Comparing methods with experiment: volume

Si2O3Cl2 (R-3): calculated: r²SCAN+D4 19.63 Å³/atom; r²SCAN+rVV10 19.25 Å³/atom | lab: 20.34 Å³/atom (291 K, diffraction)
AuBr (I41/amd): calculated: GGA-PBE 32.62 Å³/atom; GGA-PBEsol 27.83 Å³/atom; r²SCAN 29.4 Å³/atom | lab: 27.85 Å³/atom (diffraction)
Nd3Sb5O12 (I-43m): calculated: r²SCAN 16.85 Å³/atom | lab: 16.80 Å³/atom (diffraction)
Na2S5 (Pnma): calculated: HSE 25.29 Å³/atom; r²SCAN 23.21 Å³/atom; r²SCAN+rVV10 22.44 Å³/atom | lab: 23.19 Å³/atom (diffraction)
SrGaO(BO3) (Pccn): calculated: r²SCAN 14.21 Å³/atom | lab: 14.18 Å³/atom (diffraction)
ThOTe (P4/nmm): calculated: HSE 24.44 Å³/atom; r²SCAN 24.4 Å³/atom; LDA 20.61 Å³/atom | lab: 21.47 Å³/atom (diffraction)
C12H12F3NO3S (P1): calculated: r²SCAN+rVV10 9.35 Å³/atom | lab: 10.41 Å³/atom (293 K, diffraction)
LaMg2Ni (Cmcm): calculated: GGA-PBE 22.51 Å³/atom; r²SCAN 22.31 Å³/atom; r²SCAN+rVV10 22.06 Å³/atom | lab: 22.75 Å³/atom (diffraction)
CePd2Al3 (P6/mmm): calculated: r²SCAN 18.12 Å³/atom | lab: 18.08 Å³/atom (diffraction)
TbFe4Al9Si6 (P42/nmc): calculated: r²SCAN 13.94 Å³/atom | lab: 14.41 Å³/atom (298 K, diffraction)
CsCu5S3 (Pmma): calculated: r²SCAN+rVV10 18.18 Å³/atom; r²SCAN 18.72 Å³/atom; GGA-PBE 19.33 Å³/atom | lab: 18.95 Å³/atom (300 K, diffraction); 18.95 Å³/atom (diffraction)
SrCl2·2H2O (C2/c): calculated: r²SCAN+D3 13.13 Å³/atom; r²SCAN+rVV10 13.05 Å³/atom | lab: 13.23 Å³/atom (2 K, diffraction); 13.43 Å³/atom (300 K, diffraction)
Ce2MgGe2 (P4/mbm): calculated: r²SCAN 24.89 Å³/atom | lab: 24.92 Å³/atom (diffraction)
h-YbMnO3: calculated: r²SCAN+U 12.04 Å³/atom | lab: 12.03 Å³/atom (293 K, diffraction)
barite-type BaBeF4: calculated: r²SCAN+rVV10 13.44 Å³/atom; PBE0 13.96 Å³/atom; r²SCAN 13.7 Å³/atom | lab: 13.86 Å³/atom (diffraction); 13.59 Å³/atom (diffraction)
AuTeI (P21/c): calculated: r²SCAN 35.1 Å³/atom; PBE0 36.54 Å³/atom; GGA-PBEsol 32.68 Å³/atom | lab: 32.36 Å³/atom (diffraction)